When HgCl (I4/mmm) is calculated with BLYP, the highest zone-center phonon frequency with LO-TO splitting is 279 cm^-1.
We ran DFT-LDA on chalcopyrite CuInSe2 (I-42d) and found that its bulk modulus K is 70 GPa. Experimentally, CuInSe2 (I-42d) has a bulk modulus of 53.6 GPa (chalcopyrite).
We ran DFT (r2SCAN) on B3 aluminium antimonide and found that its V/N is 29.5 Å3/atom. As measured, it has a volume of 28.86 Å³/atom (diffraction).
We ran r2SCANh on Ca2Fe2O5 (Pnma) and found that its formation energy from the elements is -2.50 eV per atom. When Ca2Fe2O5 (Pnma) is measured, the formation enthalpy is -511.3 kcal/mol (298 K).
When orthorhombic antimony(III) selenide (structure relaxed with r2SCAN+rVV10) is calculated with RPA, the formation energy from the elements is -0.27 eV per atom. When Sb2Se3 (Pnma) is measured, the formation enthalpy is -30.5 kcal/mol, or -0.265 eV/atom (298 K, high-temperature calorimetry).
When Fe$_2$Ge$_3$ (P$\bar{4}$c2) is calculated with r2SCAN0, the spin magnetic moment of Fe is 2.98 μ_B.
We ran DFT (r2SCAN) on 3C-SiC (F-43m) (on the r2SCAN+D4 structure) (remark: of the electrons alone, at long wavelengths) and found that its index of refraction is 2.55 and its optical anisotropy Δn is 0.000. In the lab, it shows a refractive index of 2.6446 (β, at 616 nm). In the lab, SiC (phase not stated) shows a size of the birefringence of 0.043 (visible).
When hexagonal dipalladium silicide is calculated with DFT (PBE), the lattice parameter a is 6.519 Å and the lattice constant c is 3.529 Å. Experimentally, it has a = 6.49, c = 3.45 Å (C22 type).
When fluorite-type mercury difluoride is calculated with optB86b-vdW, the formation energy from the elements is -1.48 eV per atom. In the lab, HgF2 (Fm-3m) shows a formation enthalpy of -405 kJ/mol (298 K).
We ran DFT (PBEsol) on molybdenum(V) fluoride (MoF$_5$) (C2/m) (remark: it relaxed far from the starting structure) and found that its formation energy from the elements is -2.48 eV per atom. In experiments on MoF5 (C2/m), the formation enthalpy is -1387 kJ/mol (alkaline hydrolysis calorimetry).
When Sn$_4$As$_3$ (R$\bar{3}$m) is calculated with revPBE (remark: the same as without the splitting, since it is a metal in revPBE), the highest zone-center phonon frequency with LO-TO splitting is 161 cm^-1.
When CaMg$_2$Bi$_2$ (P$\bar{3}$m1) is calculated with r2SCAN0, the calculated minimum vertical gap between the valence and conduction bands is 2.05 eV.
When LaCoGe$_3$ (I4mm) is calculated with revTPSS, the net magnetic moment μ is 0.00 μB per atom.
When cubic CsSnCl3 (Pm-3m) (on the r2SCAN+rVV10 structure) is calculated with CAM-B3LYP, the calculated band gap is 3.62 eV. When CsSnCl3 (Pm-3m) is measured, the band gap is 2.83 eV (cubic perovskite, powder, 300 K, UV-visible diffuse reflectance).
When szomolnokite (FeSO$_4$·H$_2$O) (C2/c) is calculated with DFT (PBEsol), the stiffness matrix element C33 is 70.0 GPa, the stiffness matrix element C44 is 25.2 GPa and the stiffness matrix element C66 is 29.7 GPa.
When wolframite-type MgWO4 (P2/c) is calculated with SCAN, the bulk modulus K is 154 GPa. Experimentally, it has a bulk modulus of 160 GPa (wolframite, powder, high-pressure x-ray diffraction).
We ran HSE06, corrected for spin-orbit coupling on pentasilver orthoperiodate (Ag$_5$IO$_6$) (R$\bar{3}$c) and found that its calculated minimum vertical gap between the valence and conduction bands is 1.18 eV. Experimentally, it has a band gap of 1.4 eV (optical).
When copper(I) chromite (CuCrO$_2$) (R$\bar{3}$m) is calculated with B3LYP, Reuss's bound, as under hydrostatic pressure, the bulk modulus K is 153 GPa. Experimentally, it has a bulk modulus of 156 GPa (delafossite, powder, 298 K, 3rd-order Birch-Murnaghan fit, high-pressure XRD).
We ran BLYP on tetragonal potassium azide (I4/mcm) and found that its optical dielectric constant is 2.41. As measured, KN3 (I4/mcm) has an electronic permittivity of 2.3.
When La4FeSb2S10 (Pbcm) is calculated with r2SCAN+D3, the V/N is 22.3 Å3/atom. As measured, La4FeSb2S10 (Pbcm) has a volume of 22.43 Å³/atom (293 K, diffraction).
When TiP-type molybdenum monocarbide is calculated with DFT (PBE), the lattice parameter a is 3.010 Å and the lattice constant c is 10.709 Å. Measurements on it find a = 2.932, c = 10.97 Å (γ', TiAs type, 298 K).
When NaAsSe$_2$ (Pbca) is calculated with HSE06+D3, the V/N is 23.6 Å3/atom. As measured, it has a volume of 26.13 Å³/atom (diffraction).
When Ru$_2$MnGe (Fm$\bar{3}$m) is calculated with DFT (r2SCAN), the V/N is 13.3 Å3/atom.
When defect chalcopyrite mercury indium selenide is calculated with r2SCAN+D4, the V/N is 28.9 Å3/atom. In the lab, it shows a volume of 28.00 Å³/atom (diffraction).